## La8As4Sb3P (No. 139), uniaxial [001] strain of +3%
r2SCAN results
volume: 32.3 Å³/atom

## ordered Ga0.625Al0.375Sb (No. 160)
r2SCAN results
formation energy: -0.24 eV/atom

## PbGeSeO6 (No. 149), uniaxial [0001] strain of +1.5%
LDA results
theoretical band gap: 1.60 eV

## In3Bi6SbAs2 (No. 12)
LAK results
density of states within about 0.4 eV of the Fermi level: 0.504 states/eV per atom

## C34H20F4O2 (No. 2), pressure: 1.5 GPa
HSE06+D3(BJ) results
theoretical band gap: 1.62 eV

## Sr2NiAu (No. 194)
WC results
density of states within about 0.2 eV of the Fermi level: 0.681 states/eV per atom

## W5Mo4Fe (No. 123)
AM05 results
remark: doubtful: it includes the strain energy of another functional's geometry
formation energy: 0.05 eV/atom

## Sn3Te4 (R-3m)
HSE06 results
theoretical band gap: 0.00 eV

## Ti3PtSi4 (No. 6), uniaxial [001] strain of -0.75%
PBEsol results
density of states within about 0.2 eV of the Fermi level: 0.646 states/eV per atom
energy relative to the unstrained cell: 0.302 meV/atom
uniaxial stress, positive in tension: -0.709 GPa

## C2P4O4Se3 (No. 15)
SevenNet-0+D3(BJ) (machine-learned potential) results
volume: 19.2 Å³/atom

## Mo5Ru3Ni2 (No. 8), pressure: 10 GPa
r2SCAN results
lattice constant a: 9.892 Å
lattice constant b: 2.673 Å
lattice constant c: 10.25 Å
density: 11.06 g/cm³
mean distance to the nearest neighbour: 2.559 Å
shortest distance from Ni to its first shell of neighbours: 2.489 Å

## Au8Mg3 (No. 12)
AM05 results
density of states within about 0.4 eV of the Fermi level: 0.263 states/eV per atom

## CdGeTeO6 (P-31c)
PBEsol results
remark: doubtful
hole mass (harmonic mean over directions): 4.834 m_e

## NbSnS2Se2 (No. 12), +4.5% shear deformation between [010] and [001]
LDA results
theoretical band gap: 0.00 eV

## MgIn4Sb4S (No. 160)
HSE06 results
theoretical smallest direct gap: 0.429 eV

## EuZn (Pnma), on the lattice of EuAg
PBEsol results
net magnetic moment: 3.64 μB/atom

## Zr3GeO8 (No. 121), uniaxial [001] strain of -0.8%
PBEsol results
energy relative to the unstrained cell: 0.719 meV/atom
uniaxial stress, positive in tension: -2.453 GPa

## BaCu3O4 (No. 65), uniaxial [001] strain of +0.75%
r2SCAN results
remark: doubtful
net magnetic moment: 0.12 μB/atom

## V2Nb2Ge3 (R-3m), on the lattice of Ti2Nb2Ge3
PBEsol results
net magnetic moment: 0.25 μB/atom

## TiC (No. 187)
PET-MAD-S 1.6 (machine-learned potential) results
remark: doubtful: the cell is unstable against strain in DFT
bulk modulus: 208 GPa
measured: TiC (rock-salt, Fm-3m): bulk modulus = 242 GPa

## PbV2O6 (P-31m)
vdW-DF-cx results
theoretical band gap: 0.28 eV
measured: PbV2O6 (Pnma): band gap = 2.6 eV

## Pb3CdS4 (No. 123)
HSE06 results
theoretical smallest direct gap: 0.784 eV

## Sc3As2Se (P-3m1)
PBEsol results
formation energy: -1.55 eV/atom

## FeAlSn (No. 107), under biaxial strain of +2.25% in the (001) plane, other dimensions fixed
LAK results
net magnetic moment: 0.64 μB/atom